First-principles data

Calculations on Ca3Ni4Cu4 (space group I-43m) with r²SCAN yield a shortest Ni–Cu bond length of 2.30 angstrom and a shortest Ca–Cu bond length of 2.96 angstrom.

Calculations on InTe (indium monotelluride) (space group P-6m2) with r²SCAN+rVV10 yield a hydrostatic pressure coefficient of the energy gap of -7.6 meV/GPa, a theoretical bandgap volume deformation potential α_V of 0.16 eV, a theoretical V(∂E_g^dir/∂V) of 0.16 eV and an incompressibility K of 21.2 GPa. Experimentally, InTe (I4/mcm) has a bulk modulus of 28.7 GPa (high-pressure diffraction).

With r²SCAN, we obtain for SrZnAl3 (space group I-4m2) a mean ε2 over 800–2500 nm (interband only, no Drude term) of 26.

With r²SCAN+rVV10 shifted to the HSE06 gap, we obtain for CsHg2AlSe4 (space group I222) an index of refraction along a at a wavelength of 589 nm of 2.74, a n_b(589 nm) of 2.51 and a c-axis refractive index at 589 nm of 2.25.

With r²SCAN, we obtain for Li3Dy2ErSe6 (space group C2/m) a formation energy of -1.96 eV/atom.

With r²SCAN, we obtain for Y3RhIr2Al2Sn (space group Amm2) an yttrium 4d density of states at the Fermi energy per eV per yttrium atom of 0.62, a rhodium 4d density of states at the Fermi energy per eV per rhodium atom of 0.32, an iridium 5d density of states at the Fermi energy per eV per iridium atom of 0.41, an aluminum 3p density of states at the Fermi energy per eV per aluminum atom of 0.48, a tin 5s density of states at the Fermi energy per eV per tin atom of 0.033 and a tin 5p density of states at the Fermi energy per eV per tin atom of 0.58.

With r²SCAN+U+rVV10, we obtain for Fe(CO3)2 (space group P-3) an elastic modulus c11 of 142 GPa, an elastic modulus c12 of 16.5 GPa, an elastic modulus c13 of 15.0 GPa, an elastic modulus c33 of 49.6 GPa, an elastic modulus c44 of 12.7 GPa and an elastic modulus c14 of -2.9 GPa.

Calculations on orthorhombic potassium cyanide (space group Pmmn) with r²SCAN yield a K 3p PDOS per atom integrated over occupied states of 6.0, an occupied K 3p band centre relative to the VBM of -10.96 eV, a C 2p PDOS per atom integrated over occupied states of 2.5, an occupied C 2p band centre relative to the VBM of -1.21 eV, a N 2p PDOS per atom integrated over occupied states of 3.7 and an occupied N 2p band centre relative to the VBM of -1.89 eV.

Calculations on Sr2Rh2P (space group C2/c) with r²SCAN yield a volume-normalized absorption cross section of a small nanosphere in water (400–700 nm) of 19 μm²/μm³ and a volume-normalized absorption cross section of a small nanosphere in water (700–1350 nm) of 3.9 μm²/μm³.

With r²SCAN+rVV10, we obtain for Y6BiP4 (space group Cmcm) a volume per atom of 24.9 Å^3/atom.

With r²SCAN, we obtain for the 119Sn Mössbauer parameters of V6SnSb (space group Pm-3) a δ(Sn) relative to CaSnO3 or SnO2 of 1.41 mm/s and a QS(Sn) of 0.00 mm/s.

Calculations on La4NS3Cl3 (space group P63mc) with r²SCAN yield a VB1–VB2 splitting of 0.04 eV.